Ni2Ga2Pb (space group P-3m1) | PET-OMat-S (machine-learned potential) | G_VRH: 23.47 GPa | aggregate Young's modulus Y (VRH): 64.91 GPa | elastic stiffness c11: 116.4 GPa | elastic stiffness c12: 83.27 GPa | elastic stiffness c13: 57.80 GPa | elastic stiffness c33: 215.5 GPa
CaLa3Cd4Si4 (space group C2/m) | MACE-MPA-0 (machine-learned potential) | G_VRH: 35.15 GPa | aggregate Young's modulus Y (VRH): 87.01 GPa | highest Gamma-point phonon wavenumber of the calculated cell: 285.5 cm^-1 | Poisson's ratio (Voigt–Reuss–Hill average): 0.238 | longitudinal sound velocity vl (polycrystalline): 4.236 km s⁻¹ | transverse sound velocity vt of the polycrystalline aggregate: 2.485 km s⁻¹
CsRb2BiF6 (space group R3) | PET-MAD-S 1.6 (machine-learned potential) | G_VRH: 6.82 GPa | aggregate Young's modulus Y (VRH): 18.53 GPa | elastic stiffness c11: 45.99 GPa | elastic stiffness c12: 30.43 GPa | elastic stiffness c13: 16.91 GPa | elastic stiffness c33: 17.02 GPa
InGa3S2Se4 (space group P1) | SevenNet-0+D3(BJ) (machine-learned potential) | G_VRH: 16.40 GPa | aggregate Young's modulus Y (VRH): 42.63 GPa | highest Gamma-point phonon wavenumber of the calculated cell: 364.4 cm^-1 | ΔE_mix vs. Imm2 Ga2SSe2 and Imm2 In2SSe2: 4.199 meV per atom | Poisson's ratio (Voigt–Reuss–Hill average): 0.300 | longitudinal sound velocity vl (polycrystalline): 3.454 km s⁻¹
Sn3Ge2Si3 (space group P3m1) | PET-OMat-S (machine-learned potential) | G_VRH: 24.33 GPa | aggregate Young's modulus Y (VRH): 62.91 GPa | elastic stiffness c11: 83.61 GPa | elastic stiffness c12: 29.13 GPa | elastic stiffness c13: 31.04 GPa | elastic stiffness c33: 109.3 GPa
Ta4CuNi2 (space group Cmmm) | EAM (force field) | G_VRH: 34.35 GPa | aggregate Young's modulus Y (VRH): 95.09 GPa | highest Gamma-point phonon wavenumber of the calculated cell: 331.8 cm^-1 | ΔE_mix vs. P6/mmm Ta4Cu3 and P6/mmm Ta4Ni3: 5.429 meV per atom | Poisson's ratio (Voigt–Reuss–Hill average): 0.384 | longitudinal sound velocity vl (polycrystalline): 3.562 km s⁻¹
Cu4SiGeS4Te2 (space group Cm) | PBEsol | G_VRH: 33.03 GPa | aggregate Young's modulus Y (VRH): 86.74 GPa | highest Gamma-point phonon wavenumber of the calculated cell: 498.9 cm^-1 | ΔE_mix vs. Imm2 Cu2GeS2Te and Imm2 Cu2SiS2Te: 0.942 meV per atom | Poisson's ratio (Voigt–Reuss–Hill average): 0.313 | longitudinal sound velocity vl (polycrystalline): 4.870 km s⁻¹
Al2NP (space group Pmc2_1) | PET-MAD-S 1.6+D3(BJ) (machine-learned potential) | G_VRH: 73.31 GPa | aggregate Young's modulus Y (VRH): 186.3 GPa | Poisson's ratio (Voigt–Reuss–Hill average): 0.270 | theoretical Vickers hardness (Hv, empirical model): 11.07 GPa | longitudinal sound velocity vl (polycrystalline): 9.108 km s⁻¹ | transverse sound velocity vt of the polycrystalline aggregate: 5.110 km s⁻¹
M-YTaO4 (space group C2/c) | PBEsol | G_VRH: 77.70 GPa | aggregate Young's modulus Y (VRH): 201.3 GPa | Poisson's ratio (Voigt–Reuss–Hill average): 0.295 | longitudinal sound velocity vl (polycrystalline): 5.918 km s⁻¹ | transverse sound velocity vt of the polycrystalline aggregate: 3.189 km s⁻¹ | Debye temperature (elastic): 461.7 K; vs measured: YTaO4 (P2/c): Young's modulus = 182 GPa (film, nanoindentation)
Ba2Lu2O5 (space group Ima2) | MACE-MPA-0 (machine-learned potential) | G_VRH: 44.01 GPa | aggregate Young's modulus Y (VRH): 114.2 GPa | Poisson's ratio (Voigt–Reuss–Hill average): 0.298 | longitudinal sound velocity vl (polycrystalline): 4.617 km s⁻¹ | transverse sound velocity vt of the polycrystalline aggregate: 2.478 km s⁻¹ | Debye temperature (elastic): 313.5 K
CsNa2RhCl6 (space group R-3) | PBEsol | G_VRH: 6.75 GPa | aggregate Young's modulus Y (VRH): 17.49 GPa | elastic stiffness c11: 29.88 GPa | elastic stiffness c12: 11.42 GPa | elastic stiffness c13: 7.24 GPa
AgAl3As2Te2 (space group P-4m2) | PBEsol | G_VRH: 24.11 GPa | aggregate Young's modulus Y (VRH): 63.80 GPa | elastic stiffness c11: 100.8 GPa | elastic stiffness c12: 29.85 GPa | elastic stiffness c13: 48.63 GPa
BeZn4SSe4 (space group R3m) | PET-OMat-S (machine-learned potential) | G_VRH: 31.38 GPa | aggregate Young's modulus Y (VRH): 80.37 GPa | elastic stiffness c11: 107.4 GPa | elastic stiffness c12: 39.27 GPa | elastic stiffness c13: 33.58 GPa | elastic stiffness c33: 122.3 GPa
Cs2AgAuTiS4 (space group C222) | PET-MAD-S 1.6 (machine-learned potential) | G_VRH: 16.07 GPa | aggregate Young's modulus Y (VRH): 40.18 GPa | highest Gamma-point phonon wavenumber of the calculated cell: 388.8 cm^-1 | ΔE_mix vs. C222 Cs2Ag2TiS4 and C222 Cs2Au2TiS4: -0.551 meV per atom | Poisson's ratio (Voigt–Reuss–Hill average): 0.250 | longitudinal sound velocity vl (polycrystalline): 3.116 km s⁻¹
Hf2CuB2 (space group Cmmm) | PET-OMAD-S (machine-learned potential) | G_VRH: 110.2 GPa | aggregate Young's modulus Y (VRH): 270.6 GPa | Poisson's ratio (Voigt–Reuss–Hill average): 0.228 | longitudinal sound velocity vl (polycrystalline): 5.152 km s⁻¹ | transverse sound velocity vt of the polycrystalline aggregate: 3.057 km s⁻¹ | Debye temperature (elastic): 434.8 K
HfVGa (space group P4/nmm) | PET-OMat-S (machine-learned potential) | G_VRH: 45.09 GPa | aggregate Young's modulus Y (VRH): 121.8 GPa | elastic stiffness c11: 153.5 GPa | elastic stiffness c12: 144.0 GPa | elastic stiffness c13: 93.69 GPa | elastic stiffness c33: 258.7 GPa
SnSiGe2S4Se4 (space group C2/m) | r2SCAN+D3(BJ) | G_VRH: 23.76 GPa | aggregate Young's modulus Y (VRH): 59.17 GPa | highest Gamma-point phonon wavenumber of the calculated cell: 463.7 cm^-1 | ΔE_mix vs. P-3m1 SnGeS2Se2 and P-3m1 SiGeS2Se2: 8.312 meV per atom | Poisson's ratio (Voigt–Reuss–Hill average): 0.245
Al5Ni (space group P4/mmm) | PET-OMat-S (machine-learned potential) | G_VRH: 24.84 GPa | aggregate Young's modulus Y (VRH): 68.31 GPa | elastic stiffness c11: 138.8 GPa | elastic stiffness c12: 80.81 GPa | elastic stiffness c13: 62.76 GPa | elastic stiffness c33: 131.2 GPa
NbMo2Ru9 (space group P-3m1) | SevenNet-0 (machine-learned potential) | G_VRH: 41.69 GPa | aggregate Young's modulus Y (VRH): 119.0 GPa | highest Gamma-point phonon wavenumber of the calculated cell: 219.8 cm^-1 | ΔE_mix vs. Pm-3m NbRu3 and Pm-3m MoRu3: 3.713 meV per atom | Poisson's ratio (Voigt–Reuss–Hill average): 0.427 | longitudinal sound velocity vl (polycrystalline): 5.379 km s⁻¹
In2Ga5As7 (space group I-4m2) | PET-OMAD-S (machine-learned potential) | G_VRH: 31.35 GPa | aggregate Young's modulus Y (VRH): 80.13 GPa | elastic stiffness c11: 108.5 GPa | elastic stiffness c12: 25.19 GPa | elastic stiffness c13: 46.48 GPa | elastic stiffness c33: 88.52 GPa
Nb4Co3Ir (space group I4/mmm) | MACE-MPA-0 (machine-learned potential) | G_VRH: 60.98 GPa | aggregate Young's modulus Y (VRH): 166.4 GPa | highest Gamma-point phonon wavenumber of the calculated cell: 237.4 cm^-1 | ΔE_mix vs. P4/mmm NbIr and P4/mmm NbCo: 9.763 meV per atom | Poisson's ratio (Voigt–Reuss–Hill average): 0.365 | longitudinal sound velocity vl (polycrystalline): 5.242 km s⁻¹
SnGe4S2Te3 (space group Cm) | SevenNet-0 (machine-learned potential) (remark: doubtful: it relaxed to a cell whose proportions differ from the given one's by over 8%) | G_VRH: 15.68 GPa | aggregate Young's modulus Y (VRH): 39.95 GPa | Poisson's ratio (Voigt–Reuss–Hill average): 0.274 | longitudinal sound velocity vl (polycrystalline): 3.112 km s⁻¹ | transverse sound velocity vt of the polycrystalline aggregate: 1.736 km s⁻¹ | Debye temperature (elastic): 191.1 K
SrRh3Ga2 (space group P6/mmm) | PET-OMat-S (machine-learned potential) | G_VRH: 58.17 GPa | aggregate Young's modulus Y (VRH): 149.6 GPa | elastic stiffness c11: 170.4 GPa | elastic stiffness c12: 67.71 GPa | elastic stiffness c13: 89.06 GPa | elastic stiffness c33: 238.6 GPa
BaLa2ZnTe5 (space group I4/mcm) | PBEsol | G_VRH: 19.26 GPa | aggregate Young's modulus Y (VRH): 50.15 GPa | elastic stiffness c11: 64.20 GPa | elastic stiffness c12: 30.90 GPa | elastic stiffness c13: 29.13 GPa | elastic stiffness c33: 73.61 GPa
NaSrInF6 (space group P312) | PBEsol | G_VRH: 20.87 GPa | aggregate Young's modulus Y (VRH): 55.01 GPa | elastic stiffness c11: 77.94 GPa | elastic stiffness c12: 40.80 GPa | elastic stiffness c13: 41.23 GPa | elastic stiffness c33: 57.17 GPa
NbTiMo4 (space group Cmmm) | SevenNet-l3i5 (machine-learned potential) | G_VRH: 41.97 GPa | aggregate Young's modulus Y (VRH): 118.1 GPa | Poisson's ratio (Voigt–Reuss–Hill average): 0.407 | longitudinal sound velocity vl (polycrystalline): 5.474 km s⁻¹ | transverse sound velocity vt of the polycrystalline aggregate: 2.172 km s⁻¹ | Debye temperature (elastic): 288.9 K
LiFeF6 (space group P312) | GAM | G_VRH: 12.62 GPa | aggregate Young's modulus Y (VRH): 32.86 GPa | elastic stiffness c11: 45.98 GPa | elastic stiffness c12: 17.75 GPa | elastic stiffness c13: 14.94 GPa | elastic stiffness c33: 63.88 GPa
Ga2AlPAs2 (space group P3m1) | PET-OMat-S (machine-learned potential) | G_VRH: 41.42 GPa | aggregate Young's modulus Y (VRH): 102.9 GPa | elastic stiffness c11: 129.7 GPa | elastic stiffness c12: 39.40 GPa | elastic stiffness c13: 30.55 GPa | elastic stiffness c33: 137.9 GPa
Li2AlIrO4 (space group P2/m) | PBEsol | G_VRH: 69.14 GPa | aggregate Young's modulus Y (VRH): 177.7 GPa | Poisson's ratio (Voigt–Reuss–Hill average): 0.285 | longitudinal sound velocity vl (polycrystalline): 5.760 km s⁻¹ | transverse sound velocity vt of the polycrystalline aggregate: 3.160 km s⁻¹
Ta3MoGa2C2 (space group P3m1) | MACE-MPA-0 (machine-learned potential) | G_VRH: 100.0 GPa | aggregate Young's modulus Y (VRH): 252.8 GPa | elastic stiffness c11: 322.7 GPa | elastic stiffness c12: 120.7 GPa | elastic stiffness c13: 123.5 GPa | elastic stiffness c33: 238.0 GPa
Cd3Hg2STe4 (space group R3m) | PBEsol | G_VRH: 14.01 GPa | aggregate Young's modulus Y (VRH): 37.98 GPa | elastic stiffness c11: 66.47 GPa | elastic stiffness c12: 34.14 GPa | elastic stiffness c13: 30.06 GPa | elastic stiffness c33: 71.64 GPa
SrRuP (space group P4/nmm) | MACE-MPA-0 (machine-learned potential) | G_VRH: 30.82 GPa | aggregate Young's modulus Y (VRH): 77.67 GPa | elastic stiffness c11: 140.9 GPa | elastic stiffness c12: 57.02 GPa | elastic stiffness c13: 30.22 GPa | elastic stiffness c33: 49.09 GPa